DFT results

## thallium arsenic selenide [R3m], -1% biaxial strain in the (10-10) plane
DFT-PBE results
directional harmonic mean hole mass ⟨1/m_h*⟩⁻¹: 0.684 m₀
strain energy per atom: 0.254 meV per atom
average in-plane stress (tensile positive): -0.165 GPa

## RbAgIn2Br8 [P-1], at 1 GPa
DFT-r2SCAN results
remark: doubtful
directional harmonic mean hole mass ⟨1/m_h*⟩⁻¹: 1.881 m₀

## SnGeSi2O8 [Immm], +1.5% shear strain between [001] and [100]
DFT-PBEsol results
directional harmonic mean hole mass ⟨1/m_h*⟩⁻¹: 1.310 m₀
strain energy per atom: 0.693 meV per atom
shearing stress: 1.583 GPa

## GeSi2N4 [P2_1/m]
DFT-PBE results
directional harmonic mean hole mass ⟨1/m_h*⟩⁻¹: 1.150 m₀

## B3N2P [Cm], +2.4% uniaxial strain along [010]
DFT (LDA) results
directional harmonic mean hole mass ⟨1/m_h*⟩⁻¹: 0.556 m₀

## tetragonal magnesium orthotitanate, -4.5% biaxial strain in the (001) plane, other dimensions held
DFT-PBE results
directional harmonic mean hole mass ⟨1/m_h*⟩⁻¹: 1.764 m₀

## SrH4O3 [Pmc2_1], +0.8% biaxial strain in the (100) plane
PBE+D3(BJ) results
remark: doubtful
directional harmonic mean hole mass ⟨1/m_h*⟩⁻¹: 3.247 m₀

## zinc-blende SnC [F-43m]
DFT (LDA) results
directional harmonic mean hole mass ⟨1/m_h*⟩⁻¹: 0.187 m₀

## germanium dioxide [Pnma]
GLLB-SC results
remark: doubtful
directional harmonic mean hole mass ⟨1/m_h*⟩⁻¹: 2.449 m₀

## MgPdO2 [Pmna]
DFT-PBE results
directional harmonic mean hole mass ⟨1/m_h*⟩⁻¹: 1.940 m₀
isotropic shear modulus μ (Hill approximation): 35.01 GPa
aggregate Young's modulus Y (VRH): 96.58 GPa
Poisson's ratio (Voigt–Reuss–Hill average): 0.379
polycrystalline P-wave velocity: 5.748 km s⁻¹

## Pb2LaTaO6 [Amm2]
DFT-PBE results
remark: doubtful
directional harmonic mean hole mass ⟨1/m_h*⟩⁻¹: 1.009 m₀

## Ga6Se5S [Cm]
PBE+D3(BJ) results
directional harmonic mean hole mass ⟨1/m_h*⟩⁻¹: 0.249 m₀

## Ta3VO10 [Pm], +2.4% biaxial strain in the (001) plane
vdW-DF-cx results
remark: doubtful
directional harmonic mean hole mass ⟨1/m_h*⟩⁻¹: 2.840 m₀

## normal spinel magnesium gallate, -2% biaxial strain in the (001) plane
DFT-PBE results
remark: doubtful
directional harmonic mean hole mass ⟨1/m_h*⟩⁻¹: 1.473 m₀

## hexagonal YAlO3 [P63/mmc]
DFT-r2SCAN results
directional harmonic mean hole mass ⟨1/m_h*⟩⁻¹: 1.204 m₀

## LiTaO3 [Pnma]
GLLB-SC results
remark: doubtful
directional harmonic mean hole mass ⟨1/m_h*⟩⁻¹: 3.571 m₀

## HfSnTe4 [I-4], -2.4% biaxial strain in the (001) plane
optB88-vdW results
remark: doubtful: the gap is so narrow that the bands may be inverted
directional harmonic mean hole mass ⟨1/m_h*⟩⁻¹: 0.464 m₀

## InAuS3 [Cc], -0.75% biaxial strain in the (001) plane
DFT-PBEsol results
remark: doubtful
directional harmonic mean hole mass ⟨1/m_h*⟩⁻¹: 1.445 m₀

## Al5P2As2Sb [Imm2]
DFT-r2SCAN results
remark: doubtful
directional harmonic mean hole mass ⟨1/m_h*⟩⁻¹: 0.405 m₀

## ilmenite-type MnGeO3 [R-3]
rev-vdW-DF2+U results
directional harmonic mean hole mass ⟨1/m_h*⟩⁻¹: 1.837 m₀
largest atomic spin magnetic moment: 4.632 Bohr magnetons
experimental value: ordered moment = 4.6 μB (for Mn, 4.2 K, time-of-flight neutron powder diffraction)

## Y2Si3As4O3 [P-42_1m]
DFT-PBE results
directional harmonic mean hole mass ⟨1/m_h*⟩⁻¹: 0.602 m₀

## ordered GeS0.5Se0.5 [Pmn2_1]
PW91 results
directional harmonic mean hole mass ⟨1/m_h*⟩⁻¹: 0.299 m₀

## cubic perovskite strontium hafnate
DFT-PBEsol results
remark: doubtful
directional harmonic mean hole mass ⟨1/m_h*⟩⁻¹: 1.216 m₀

## Ge2SbBiTe5 [P3m1]
rSCAN results
directional harmonic mean hole mass ⟨1/m_h*⟩⁻¹: 0.054 m₀